Calculated properties

compound & symmetry & case & theory & remark & result & experiment \\
\hline
AlO$_{6}$WY & P312 & - & LAK & - & computed smallest direct gap 3.923 eV & - \\
C$_{2}$In$_{4}$SSe & I$\bar{4}$ & - & DFT-PBEsol & - & lowest optical phonon at the zone centre (negative if imaginary) 65.05 cm⁻¹ & - \\
Cu6ZnAl & P-6m2 & - & DFT-r2SCAN & - & volume 12.0 Å³ per atom & - \\
Au2CoSnS4 & I-42m & - & PET-OMat-S (machine-learned potential) & - & lowest optical phonon at the zone centre (negative if imaginary) -25.69 cm⁻¹ & - \\
As$_{4}$CuZr$_{2}$ & P$\bar{4}$m2 & +1.5% biaxial strain in the (001) plane & HISS & - & volume 18.5 Å³ per atom & - \\
ZnMoO4 & I41/a & - & DFT-r2SCAN & without LO-TO splitting & highest zone-center phonon frequency 871 cm⁻¹ & ZnMoO4 (P2/c): highest zone-centre phonon 878 cm⁻¹ (powder, FT-Raman) \\
CuMoRhW & Pmmm & on the lattice of WMoRhPt & DFT-PBEsol & - & density of states within about 0.2 eV of the Fermi level 0.997 states/eV per atom; mean Fermi velocity 3.441 10⁵ m/s; Drude plasma energy (mean over directions) 5.761 eV; resistivity times mean free path, ρλ (mean over directions) 6.816 10⁻¹⁶ Ω m² & - \\
yttrium fluoroselenide & P$\bar{6}$m2 & - & DFT-HSE06 & - & computed smallest direct gap 2.345 eV & - \\
BGa$_{2}$N$_{5}$Sc$_{2}$ & Imm2 & on the lattice of Ga2Al2BN5 & DFT-r2SCAN & - & lowest optical phonon at the zone centre (negative if imaginary) -144.7 cm⁻¹ & - \\
Mg4ZnS3Se2 & R3m & +0.5% biaxial strain in the (0001) plane & DFT-PBEsol & - & energy relative to the unstrained cell 0.369 meV/atom; mean in-plane stress, positive in tension 0.507 GPa & - \\
ordered Ga$_{0.2}$Sc$_{0.8}$N & Imm2 & - & DFT-PBEsol & - & bulk modulus 153 GPa & - \\
Ba$_{2}$O$_{6}$SrW & R$\bar{3}$ & - & DFT-PBEsol & - & volume 15.6 Å³ per atom & - \\
MnP-type WP & Pnma & -2% biaxial strain in the (010) plane & r2SCAN-L & - & density of states within about 0.2 eV of the Fermi level 0.406 states/eV per atom; energy relative to the unstrained cell 17.42 meV/atom; mean in-plane stress, positive in tension -9.200 GPa & - \\
Co$_{2}$NiRu$_{2}$ & P2/m & - & DFT-PBEsol & - & density of states within about 0.2 eV of the Fermi level 1.277 states/eV per atom; spin polarisation near the Fermi level -26.89 %; largest spin moment on one atom 1.753 μB & - \\
TiMo2NbC4 & Pmm2 & - & HISS & - & density of states within about 0.2 eV of the Fermi level 0.317 states/eV per atom & - \\
Al$_{2}$GaInP$_{2}$Sb$_{2}$ & P2 & - & DFT-r2SCAN & - & computed band gap 0.67 eV & - \\
CdMgSeTe$_{3}$Zn$_{2}$ & Cm & - & DFT-PBEsol & - & highest zone-centre vibration of the computed cell 281.7 cm⁻¹; energy of mixing from MgCdZn2Te4 and MgCdZn2Se4 in the I-42m structure 8.337 meV/atom & - \\
hexagonal FeInO$_{3}$ & - & at 6 GPa & DFT-r2SCAN & not the ground state & lattice constant a 3.325 Å; lattice constant c 12.04 Å; density 6.301 g/cm³; mean distance to the nearest neighbour 1.996 Å; shortest distance from Fe to its first shell of neighbours 1.919 Å; longest distance from Fe to its first shell of neighbours 1.982 Å & FeInO3 (P63/mmc) at ambient pressure: a = 3.326, c = 12.191 Å (298 K, synchrotron X-ray powder diffraction) \\
BGa$_{3}$P$_{4}$ & P$\bar{4}$m2 & - & DFT-r2SCAN & - & hole mass (harmonic mean over directions) 0.242 m_e & - \\
NiPd$_{2}$ & I4/mmm & +3% uniaxial strain along [001] & DFT-PBEsol & - & lowest optical phonon at the zone centre (negative if imaginary) 123.7 cm⁻¹ & - \\
Ba$_{4}$BrFN$_{2}$ & R$\bar{3}$m & - & PET-MAD-S 1.6 (machine-learned potential) & - & lowest optical phonon at the zone centre (negative if imaginary) 30.41 cm⁻¹ & - \\
Sc2ZrZn3 & P4/mmm & - & DFT-PBEsol & - & lowest optical phonon at the zone centre (negative if imaginary) 101.2 cm⁻¹; resistivity from phonons at 300 K (in the basal plane) 44.63 μΩ cm; resistivity from phonons at 300 K (along c) 57.60 μΩ cm; electron-phonon coupling constant λ 0.335; electrons' mean free path at 300 K 3.568 nm & - \\
BiBr$_{6}$Li$_{2}$Na & R$\bar{3}$ & - & DFT-r2SCAN & - & lowest optical phonon at the zone centre (negative if imaginary) 47.18 cm⁻¹; mean electronic relative permittivity 3.530; long-wavelength refractive index (mean over directions) 1.879; birefringence (extraordinary less ordinary index) -0.175 & - \\
InLiO$_{6}$Sn$_{2}$ & R3 & - & DFT-PBEsol & - & volume 11.7 Å³ per atom & - \\
La2Au2SbP & P3m1 & - & DFT-HSE06 & doubtful: it includes the strain energy of another functional's geometry & formation energy -1.04 eV per atom & - \\
LuMoN$_{3}$ & Cmcm & - & sX-LDA & - & computed band gap 1.15 eV & - \\
AsLaO$_{6}$Pt & P312 & on the lattice of LaPtSbO6 & DFT-HSE06 & - & computed band gap 3.81 eV & - \\
calcium diantimonide & P2$_{1}$/m & - & MS0 & - & density of states within about 0.2 eV of the Fermi level 0.273 states/eV per atom & - \\
LaNi$_{2}$Si & R$\bar{3}$m & - & DFT-r2SCAN & - & lattice constant a 3.984 Å; lattice constant c 15.15 Å; density 6.801 g/cm³; mean distance to the nearest neighbour 2.510 Å & a = 4.026, c = 15.066 Å (293 K, diffraction) \\
AlAs$_{2}$Ga$_{2}$InN$_{2}$ & Pm & - & PBEsol+D3(BJ) & - & density of states within about 0.2 eV of the Fermi level 0.026 states/eV per atom & - \\
Hf$_{2}$O$_{8}$SiSn & Cmm2 & - & DFT-r2SCAN & - & mean electron effective mass 0.61 electron masses & - \\
Cl$_{4}$Tl$_{2}$Yb & I4/mmm & - & DFT-r2SCAN & - & lowest optical phonon at the zone centre (negative if imaginary) -30.82 cm⁻¹ & - \\